Simulation summary

- (100)-oriented Ge2Si surface (space group I-4m2, tetragonal), film thickness: 4.0 Å, termination: H: PBE CBM depth below vacuum 3.00 eV
- alpha-germanium selenide, isolated sheet, 2-layer slab: rev-vdW-DF2 CBM depth below vacuum 3.73 eV; vs lab value: GeSe (Pnma): electron affinity 4.27 eV (ionisation energy less the band gap)
- (001)-oriented RbBiO2 surface (space group C2/c, monoclinic), film 12.6 angstroms in thickness: PBE CBM depth below vacuum 2.23 eV
- cuprite (cuprous oxide), (111) surface, film 7.5 angstroms in thickness: HSE06 CBM depth below vacuum 3.91 eV; vs lab value: Cu2O (cuprite, Pn-3m): electron affinity 3.1 eV (300 K, approximate)
- (11-20)-oriented wurtzite magnesium telluride surface, film 6.8 angstroms in thickness: HSE06@PBE CBM depth below vacuum 2.81 eV
- (0001)-oriented gadolinium oxide surface (space group R-3c, rhombohedral), film 5.0 angstroms in thickness: PBEsol CBM depth below vacuum 1.32 eV; vs lab value: Gd2O3 (Ia-3): electron affinity 2.5 eV
- (010)-oriented Ge2N2O surface (space group Cmc2_1, orthorhombic), film 8.8 angstroms in thickness: PBEsol CBM depth below vacuum 5.10 eV
- SnSSe (space group P6_3mc, hexagonal), isolated sheet, 4-layer slab: PBEsol+D3 (remark: doubtful) CBM depth below vacuum 5.76 eV
- 1T-hafnium disulfide, isolated sheet, 3-layer slab: HSE06@PBE CBM depth below vacuum 4.84 eV
- SnGeSTe (space group Cm), (010) surface, 4.2 Å film: WC CBM depth below vacuum 3.79 eV
- HfO2 (space group Pbca), (001) surface, 10.1 Å film: PBEsol CBM depth below vacuum 3.65 eV; vs lab value: HfO2 (phase not stated): electron affinity 2.7 eV
- (11-20)-oriented Zn5Se2Te3 surface (space group R3m, rhombohedral), film 4.3 angstroms in thickness: WC CBM depth below vacuum 2.86 eV